First-principles data

## RbHfF$_{5}$ in P2$_{1}$2$_{1}$2$_{1}$, #19
DFT (r2SCAN) results
mass per unit volume: 4.99 g/cc
formation energy ΔE$_{cp}$ relative to the most competing phases: 43 meV per atom
cohesive energy: 5.46 eV per atom

## LiGe$_{2}$N$_{3}$ in Cmc2$_{1}$, #36
hybrid DFT (HSE06) results
computed E$_{g}$: 4.41 eV
lab value: band gap 4.16 eV

## NaAcO$_{2}$ in I4$_{1}$/amd, #141
hybrid DFT (HSE06) results
magnetic moment per atom: 0.00 μ_B/atom

## CsAgCl3 in I4/mmm
r2SCAN+rVV10 results
mass per unit volume: 4.29 g/cc
formation energy ΔE$_{cp}$ relative to the most competing phases: -40 meV per atom
cohesive energy: 2.99 eV per atom
density of states at the Fermi level: 0.18 per eV per atom

## K$_{2}$ZnSnAs$_{2}$ in P3m1, #156
DFT (r2SCAN) results
magnetic moment per atom: 0.00 μ_B/atom

## Li$_{2}$Hg$_{3}$PbBi$_{4}$ in P4/mmm, #123
r2SCAN+rVV10, for the best-conducting or the mean polarisation results
lowest plasmon energy ħω_p (highest-conductivity or averaged polarization): 5.33 eV

## magnesium indium telluride (MgIn$_{2}$Te$_{4}$) in I$\bar{4}$2m, #121
r2SCAN+rVV10 results
ε$_{s}$: 10.6

## R-Nb2O5 in C2/m
r2SCAN+rVV10 results
ε$_{s}$: 22.1
lab value: Nb2O5 (amorphous): static permittivity 40